Simulation summary

- monoclinic Ag5PdSe5 (C2/m, no. 12): r2SCAN V/N 21.2 Å^3/atom
- monoclinic Ba6SnO2 (C2/m, no. 12): r²SCAN+rVV10 V/N 41.0 Å^3/atom
- LiAm5Se8 (I-4): r2SCAN V/N 24.4 Å^3/atom
- Pt12AgIn3 (P4/mmm): r2SCAN V/N 16.1 Å^3/atom
- orthorhombic SrPtSn (Pnma, no. 62): r2SCAN V/N 24.4 Å^3/atom; vs experiment: volume = 23.97 Å³/atom (diffraction)
- triclinic MgMnV4O12 (P1, no. 1): r²SCAN+U V/N 10.7 Å^3/atom
- monoclinic Pb3SnBr6Cl2 (C2/m, no. 12): r²SCAN+rVV10 V/N 34.4 Å^3/atom
- Ba3Mg9Zn2 (Immm): r2SCAN V/N 30.0 Å^3/atom
- Gd2SnAt2 (P-3m1): r²SCAN+rVV10 V/N 37.4 Å^3/atom
- orthorhombic ZrIrZn2 (Pmmn, no. 59): r2SCAN V/N 15.7 Å^3/atom
- tetragonal Sr2LaZn (P4mm, no. 99): r2SCAN V/N 39.3 Å^3/atom
- trigonal Sr6NiPt (P-31c, no. 163): r2SCAN V/N 41.9 Å^3/atom